Calculated properties

PtIrNi (space group P3m1) was studied in r2SCAN, where its calculated E_g equals 0.0 eV.

Within r2SCAN-L, RhN2 (space group Pnnm) (+1.6% uniaxial strain along [010], other dimensions held) is found to have a calculated E_g of 0.0 eV.

Within HSE06, CaCrF6 (space group R-3) (remark: doubtful: it relaxed to a cell whose proportions differ from the given one's by over 8%) is found to have a calculated E_g of 3.2 eV.

V2MoO6 (space group P-31m) ((0001)-plane biaxial strain: +3.6%) was studied in HSE06, where its calculated E_g equals 0.0 eV.

Experiment gives NbI5 (phase not stated) at ambient pressure a band gap of 1.0 eV. NbI5 (space group P-1) (at 4 GPa) was studied in r2SCAN+D3(BJ), where its calculated E_g equals 0.5 eV.

Within HISS, LuNb2Al4 (space group I4/mmm) is found to have a calculated E_g of 0.0 eV.

Experiment gives unstrained ZnO (P63mc) a band gap of 3.2 eV (bulk). wurtzite ZnO ([11-20]–[1-100] shear strain: +2.25%) was studied in TPSSh, where its calculated E_g equals 1.7 eV.

CaMn2O5 (space group Pmmn) (on the lattice of CaV2O5) was studied in PBEsol+DMFT, where its calculated E_g equals 1.1 eV.

Within PBEsol, TiV3Co4Ge4 (space group Pm) is found to have a calculated E_g of 0.0 eV.

In the lab, SrGa2Te4 (I4/mcm) shows a band gap of 0.93 eV (powder, 295 K, diffuse reflectance). SrGa2Te4 (space group Cccm) was studied in HSE06@PBE, where its calculated E_g equals 1.1 eV.

WAs2 (space group Cmc2_1) (-1% [001] uniaxial strain) was studied in rSCAN, where its calculated E_g equals 0.0 eV.

Within HSE06, Sr3MnN3 (space group Cmcm) is found to have a calculated E_g of 1.4 eV.